compound	space group	case	method	remark	calculated Eg (direct) [eV]	measured
ordered Hg0.5Zn0.5S	P3m1	+0.8% biaxial strain in the (0001) plane	PBE0@PBE	-	1.972	-
zinc-blende ZnTe	-	+1% biaxial strain in the (111) plane	GW (G0W0 from PBE)	-	1.809	unstrained ZnTe (F-43m): band gap 2.3 eV (300 K)
bismuth triselenide (Bi2Se3)	-	2D sheet	DFT (LDA)	-	1.180	-
In3GaSe4	I422	+2.4% biaxial strain in the (110) plane, other dimensions held	r2SCAN+rVV10	-	0.226	-
Pb2S2SeZn	Cm	-	DFT-PBEsol	-	1.022	-
In4S2SeTe	Pm	-2.25% biaxial strain in the (001) plane, other dimensions held	HSE06@PBE	-	1.802	-
Al2B2O7Sr	R32	on the lattice of BaAl2B2O7	PBE0@PBE	-	6.985	-
As2Mg4O9	P-3	P-3 order with 67% unlike pairs	HSE06+D3(BJ)-ATM	-	2.942	-
La2MgO4	I4/mmm	+0.75% shear strain between [110] and [001]	DFT-PBEsol	-	2.510	-
ordered AlP0.6As0.4	R3m	-	LAK	-	3.112	-
GeN2OSi	Cc	+1.5% biaxial strain in the (100) plane	DFT-PBE	-	3.455	-
CdP4	P21/c	-	DFT (LDA)	doubtful: the gap is so narrow that the bands may be crossed or inverted	0.271	band gap 1.15 eV (monoclinic, polycrystal, thermal gap from electrical measurements, resistivity and Hall constant)
CIn2S	P3m1	+2% biaxial strain in the (0001) plane	hybrid DFT (HSE06)	-	0.442	-
Ca2HfZrO6	P4/mmm	-	HSE06@PBE	-	5.764	-
ordered Sc0.5Al0.5N	P3m1	-	PBE0	-	5.227	-
ordered SnSe0.5Te0.5	R-3m	on the lattice of Pb2SeTe	DFT-PBE	doubtful: the gap is so narrow that the bands may be crossed or inverted	0.051	-
lead metastannate (PbSnO3)	Amm2	-	hybrid DFT (HSE06)	-	3.331	PbSnO3 (Fd-3m): band gap 2.8 eV (powder, UV-vis diffuse reflectance)
trechmannite (AgAsS2)	-	+2% biaxial strain in the (0001) plane	HSE06@PBE	-	2.117	unstrained AgAsS2 (phase not stated): smallest direct gap 2.14 eV (293 K, photoconductivity spectral maximum)
tsumoite (bismuth monotelluride)	-	-	hybrid DFT (HSE06)	doubtful: the gap is so narrow that the bands may be crossed or inverted	0.147	-
zirconium nitride bromide (ZrNBr)	-	2D sheet	r2SCAN+rVV10	-	2.245	-
ordered Ga0.5Al1.5O3	Cm	-	GW (G0W0 from PBEsol)	-	5.621	Ga0.5Al1.5O3 (alloy, R-3c): band gap 7.88 eV (film, XPS energy-loss onset)
WMoS4	-	sheet	GLLB-SC	-	2.528	-
Ga2PAs	P3m1	-	GW (G0W0 from PBEsol)	-	1.517	GaP0.5As0.5 (alloy, F-43m): smallest direct gap 2.04 eV (polycrystal, 1e+17 carriers per cm³, 300 K, electroreflectance)
yttrium orthoniobate (YNbO4)	P-4m2	at 3 GPa	HSE06@PBE	-	4.157	YNbO4 (C2/c) at ambient pressure: band gap 4.1 eV